Calculated properties

Compound, Space group, Case, Method, Remark, Result, measured
Ni8Si2Zn(001), "Immm, No. 71", 15.8-Å-thick slab, LDA, -, electron work function 5.16 eV, -
HfS2, -, sheet, r²SCAN, -, ionization energy 6.73 eV, -
Pt2S3Se3Zr, "P3m1, No. 156", "arsenic atom occupying a selenium lattice site (site 2 of 3), 1 out of 12", HSE06+D3(BJ), -, calculated E_LUMO − E_HOMO 0.000 eV, -
HfZrNb2N4, P3m1, "(11-20) surface, 6.1 Å film", HSE06, doubtful: it includes the strain energy of another functional's geometry, specific surface energy 2.53 J m-2, -
CoGaMnNb, -, "(110) film, about 10 Å thick, with iron in place of the outermost cobalt", PBEsol, -, magnetization M 0.40 Bohr magnetons per atom, -
Ag2CuSe4Sn(100), "I-4, No. 82", 11.7-Å-thick slab, HSE06, -, calculated lowest direct band-gap energy E_dir 0.265 eV, -
GaNb6Ti, "Amm2, No. 38", "molybdenum atom occupying a titanium lattice site, 1 out of 4", HSE06, -, substitution energy 0.11 eV, -
Al4CoIr2, "R-3m, No. 166", "neutral aluminum interstitial, 28-atom supercell, referenced to the pure elements", r²SCAN, -, defect formation enthalpy ΔHf -0.37 eV, -
IrPt8(001), "I4/mmm, No. 139", 5.8-Å-thick slab, LDA, -, electron work function 5.85 eV, -
Sb2SiZr6, "P31m, No. 157", "niobium atom occupying a zirconium lattice site (12-fold site), 1 out of 18", HSE06, -, substitution energy 0.76 eV, -
HfNiSi3, Cmmm, -, PBEsol, -, E_form -0.62 eV atom⁻¹, -
IrNb2S6, "C2/m, No. 12", "sheet, 1-layer-thick film", rev-vdW-DF2, -, E_form -0.87 eV atom⁻¹, -
Au2BaBiIn, "I-4m2, No. 119", -, r²SCAN, -, lattice parameter along the a axis 4.774 angstrom; c 12.17 angstrom; mass density 10.24 g/cc; average nearest-neighbor distance ⟨dNN⟩ 2.987 angstrom; closest atom–atom distance 2.729 angstrom, -
La2PtSe, P63/mmc, "neutral Pt-on-Se antisite, 32-atom cell, from the pure elements", HSE06, doubtful: it includes the strain energy of another functional's geometry, defect formation enthalpy ΔHf 2.33 eV, -
HfMg3Pd4, "I4/mmm, No. 139", "neutral interstitial carbon atom, cell size N_atoms = 32", r²SCAN, -, average DOS within approximately ±0.4 eV of the Fermi level 0.443 states/eV per atom, -
Al3NbPd2(101), "P4/mmm, No. 123", 5.6-Å-thick slab, LDA, -, electron work function 4.49 eV, -
Al2RuSc3, "P4/mmm, No. 123", "iron atom occupying a ruthenium lattice site, 1 out of 4", r²SCAN, -, substitution energy 1.71 eV, -
ScCoTiSi2, C2/m, -, GAM, doubtful: it includes the strain energy of another functional's geometry, E_form -0.78 eV atom⁻¹, -
O6SbSr2Y(010), "P21/c, No. 14", 8.8-Å-thick slab, SG4, -, ionization energy 5.52 eV, -
BiNbO4 (bismuth niobate), "C2/c, No. 15", -, r²SCAN, -, atomic volume 13.2 Å3/atom, BiNbO4 (P-1): volume = 13.55 Å³/atom (diffraction)
CaGe2NiRu, "I-4m2, No. 119", -, r²SCAN, -, lattice parameter along the a axis 4.032 angstrom; c 10.53 angstrom; mass density 6.695 g/cc; average nearest-neighbor distance ⟨dNN⟩ 2.546 angstrom; closest atom–atom distance 2.395 angstrom, -
Ba3P2O8, R-3m, -, DD-r²SCANH, -, calculated max. energy gap near EF 8.884 eV; calculated E_LUMO − E_HOMO 8.884 eV, -
D019 WIr3, P63/mmc, "Nb substituting for W, 1 in 6", PBEsol, -, lattice parameter along the a axis 5.495 angstrom; c 4.389 angstrom; average distance from the dopant site to its 12 nearest neighbors 2.742 angstrom; relative change in volume per atom 0.362 %, -
AuAl, Pnma, "Ga substituting for Au, 6.25% Ga", LDA, "doubtful: the cells may differ in a second way, such as a distortion that only some of them made, so their differences needn't come from the stated change", average DOS within approximately ±0.4 eV of the Fermi level 0.226 states/eV per atom, -